Calculated properties

vdW-DF predicts that HfTaC2 (P-4m2) has a K0 of 185 GPa.
WC predicts that ThHg2 (P63/mmc) (-3.6% biaxial strain in the (10-10) plane, other dimensions held) has a near-Fermi-level density of states (DOS, window half-width ≈ 0.2 eV) of 0.511 states/eV per atom.
DFT-PBEsol gives Nb2CN (R-3m) (-0.75% biaxial strain in the (10-10) plane) a length of lattice vector a of 3.135 Å, a lattice parameter c of 15.22 Å, a mass density of 8.201 g/cm3, an avg. NN distance rNN of 2.179 Å, a shortest N–neighbor distance in the first coordination shell of 2.252 Å and a longest N–neighbour distance in the first coordination sphere of 2.263 Å.
DFT-r2SCAN predicts that RuCoNiAl6 (P3m1) (on the lattice of RuCoNiSi6) has a near-Fermi-level density of states (DOS, window half-width ≈ 0.2 eV) of 0.414 states/eV per atom.
DFT-PBEsol gives CoNiB (Fmmm) (-3.6% biaxial strain in the (100) plane, other dimensions held) a near-Fermi-level density of states (DOS, window half-width ≈ 0.2 eV) of 0.742 states/eV per atom, an electron spin polarization in an energy window around EF of -8.16 %, a largest atomic spin magnetic moment of 0.395 Bohr magnetons, a strain-induced change in total energy of 53.53 meV/atom and a half-trace of the in-plane stress tensor (compression negative) of -31.16 GPa.
DFT-PBEsol predicts that Li5HfNAs2 (P4/mmm) has a mean atomic volume of 14.6 Å^3/atom.
DFT-PBEsol predicts that Cr2ZrTiN4 (Pmm2) (+0.5% uniaxial strain along [010]) has a longest N–neighbour distance in the first coordination sphere of 2.206 Å and an average transverse strain of -0.083 %.
HSE06@PBE predicts that K2Zn3P2Br2 (Ima2) (+3% shear strain between [001] and [100]) has a calculated VBM–CBM gap of 2.95 eV.
PET-MAD-S 1.6 (machine-learned potential) predicts that Li2Pb (Fm-3m) has an elastic modulus C11 of 16.54 GPa, an elastic modulus C12 of 22.43 GPa and an elastic modulus C44 of -11.47 GPa.
DFT-PBEsol gives ZrTi2O6 (C2) (+1.5% biaxial strain in the (100) plane) a mean atomic volume of 21.5 Å^3/atom.
DFT-PBEsol predicts that MoNbSi4 (Amm2) has a formation energy of -0.36 eV/atom.
r2SCAN+SOC gives NaCl-type YSe (-1.2% biaxial strain in the (001) plane) a mean atomic volume of 23.4 Å^3/atom. Experimentally, unstrained YSe (Fm-3m) has a volume of 23.19 Å³/atom (diffraction).
MACE-MPA-0 (machine-learned potential) predicts that Sc2Ti2Se7 (C2/m) has a K0 of 31 GPa.
DFT-r2SCAN gives Mn2Nb2VO8 (C2/c) a magnetic moment of 0.00 μB/atom.
B3LYP predicts that In2AlAs2Sb (P3m1) (at 1 GPa) (remark: doubtful: the run may have ended in a false, metastable or unconverged electronic or spin state) has a calculated VBM–CBM gap of 0.35 eV.
SevenNet-0 (machine-learned potential) gives B2 NiGa (Pm-3m) (-3% biaxial strain in the (110) plane, other dimensions held) a frequency of the lowest Γ-point optical mode (negative values denote imaginary frequencies) of 213.9 1/cm.